Simulation summary

Within r2SCAN+rVV10, Zn₈Te₇S (F4̄3m, cubic) is found to have a computed band gap Eg of 1.17 eV. Within HSE06, Sr4Al6O12Se (I-43m) is found to have a computed band gap Eg of 4.12 eV. Within r2SCAN, Li₂CuGe₂ (R3̄m, rhombohedral) is found to have a computed band gap Eg of 0.00 eV. ScAl₇Ta₁₆O₄₈ (Fmmm, orthorhombic) was studied in HSE06, where its computed band gap Eg equals 1.11 eV. Sr2MgTi3O9 (P4/mmm) was studied in HSE06, where its computed band gap Eg equals 3.38 eV. Within G0W0 with spin-orbit coupling, Li₂CaSiSe₄ (I4̄2m, tetragonal) is found to have a computed band gap Eg of 3.60 eV. InGaTe₃ (Cc, monoclinic) was studied in DD-RSH-CAM with spin-orbit coupling, where its computed band gap Eg equals 1.33 eV. Pr₃OsO₇ (Cmcm, orthorhombic) was studied in HSE06 (remark: 4f levels left out), where its computed band gap Eg equals 2.47 eV. SrAl(HAsO4)(AsO4)·2H2O (P21) was studied in HSE06, where its computed band gap Eg equals 5.84 eV. Within r2SCAN+rVV10, In₂Ge₂Te (R3̄m, rhombohedral) is found to have a computed band gap Eg of 0.00 eV. Cu₂GeSe₂S (Imm2, orthorhombic) was studied in HSE06, where its computed band gap Eg equals 0.00 eV. orthorhombic MgSiN₂ (Pna2₁, orthorhombic) (start: r²SCAN) was studied in GW (G₀W₀@r2SCAN), where its computed band gap Eg equals 6.30 eV. When it is measured, the band gap is 5.6 eV (X-ray emission and absorption). WO3 (P21/c) was studied in G0W0 with spin-orbit coupling, where its computed band gap Eg equals 3.24 eV. As measured, WO3 (monoclinic, P21/c) has a band gap of 2.8 eV. monoclinic ZnAs₂ was studied in HSE06, where its computed band gap Eg equals 0.94 eV. Experimentally, ZnAs2 (P21/c) has a band gap of 0.9 eV (298 K). Zn₁₆Ge₁₅SiAs₈P₂₄ (P1, triclinic) was studied in r2SCANh, where its computed band gap Eg equals 1.85 eV. Within HSE06, scheelite ZrGeO₄ is found to have a computed band gap Eg of 5.79 eV. PrTa₃O₉ (P2₁/m, monoclinic) was studied in HSE06 (remark: 4f levels left out), where its computed band gap Eg equals 4.75 eV. Within HSE06, inverse spinel Zn₂SnO₄ (P4₁22, tetragonal) is found to have a computed band gap Eg of 3.30 eV. Cu₈In₇SbSe₈S₈ (C2, monoclinic) was studied in r2SCANh, where its computed band gap Eg equals 0.76 eV. AgPtO2 (P2/m) was studied in r2SCAN, where its computed band gap Eg equals 0.64 eV. Within HSE06, Pb₄SBr₆ (Cm, monoclinic) is found to have a computed band gap Eg of 2.87 eV. Within r2SCAN+rVV10, BaAu₂S₂ (I4₁/amd, tetragonal) is found to have a computed band gap Eg of 1.79 eV. Measurements on BaAu2S2 (I41/amd) find an optical gap of 2.49 eV (at an unstated temperature). ZrGe₂O₆ (P3̄1m, trigonal) was studied in DD-r2SCANH with spin-orbit coupling, where its computed band gap Eg equals 6.34 eV. Ba₇SrTa₁₆O₄₈ (P3̄1m, trigonal) was studied in r2SCANh, where its computed band gap Eg equals 5.73 eV. spinel MnV₂O₄ was studied in r2SCAN, where its computed band gap Eg equals 0.22 eV. Within HSE06, Sr2YNbO6 (P21/c) is found to have a computed band gap Eg of 4.94 eV. In the lab, Sr2YNbO6 (P21/c) shows a band gap of 3.9 eV (powder, diffuse reflectance). Tl2Se3 (P61) was studied in HSE06, where its computed band gap Eg equals 0.60 eV. Within HSE06 with spin-orbit coupling, CaGe₂O₅ (P1̄, triclinic) is found to have a computed band gap Eg of 4.62 eV. Within r2SCAN, GdB₂O₄(OH) (P2₁/c, monoclinic) is found to have a computed band gap Eg of 4.84 eV. Within HSE06, Pb₁₆CrZr₁₅O₄₈ (P1, triclinic) is found to have a computed band gap Eg of 2.24 eV. Within HSE06+D3, In₂AsP (I4̄2d, tetragonal) is found to have a computed band gap Eg of 1.09 eV. Within an optimally tuned hybrid with spin-orbit coupling, Zn₂SnSiP₄ (I4̄, tetragonal) is found to have a computed band gap Eg of 1.96 eV.